First-principles data

According to rev-vdW-DF2, InGaNSb (Pm) (remark: doubtful) has an electronic DOS in a window of about ±0.2 eV centered on the Fermi energy of 0.191 states/eV per atom. According to r2SCAN+rVV10, NbWSe₄ (P2/m) (using the NbWS₄ cell parameters) has an electronic DOS in a window of about ±0.2 eV centered on the Fermi energy of 0.470 states/eV per atom. At the SCAN+rVV10 level, SbInO₃ (Pna2₁) shows a calculated bandgap of 2.78 eV. According to PET-MAD-S 1.6 (machine-learned potential), famatinite (Cu₃SbS₄) (remark: without LO-TO splitting) has a highest optical phonon frequency at Γ of 317 1/cm. Measurements on Cu3SbS4 (I-42m) find a highest zone-centre phonon of 340 cm⁻¹ (nanostructure, micro-Raman). According to HISS, Rh2Cu (I4/mmm) has an electronic DOS in a window of about ±0.2 eV centered on the Fermi energy of 0.775 states/eV per atom and an average electron speed at the Fermi level of 4.736 10⁵ m/s. At the DFT (r2SCAN) level, Lu₃Ru₂In (P4/mmm) shows a unit cell dimension a of 3.379 Å, a c-axis lattice parameter of 10.72 Å, a mass per unit volume of 11.42 g/cm³, an average nearest-neighbor distance of 2.911 Å and a mean bond length at the Lu site for 13-fold coordination of 3.123 Å. At the DFT (PBEsol) level, CaPb₂Te₃ (Immm) shows a minimum optical phonon frequency ω_min at the Γ point (imaginary modes negative) of 38.28 1/cm, a one-third of the trace of the high-frequency dielectric tensor of 16.70, a lattice thermal conductivity (κxx + κyy + κzz)/3 at room temperature of 1.959 W/(m·K), an average lattice thermal conductivity of the isotopically pure crystal at room temperature of 1.972 W/(m·K) and a direction-averaged n(0) of 4.086. At the PET-OMat-S (machine-learned potential) level, CoPdNi₂In (P3m1) shows a V/N of 14.9 Å³ per atom.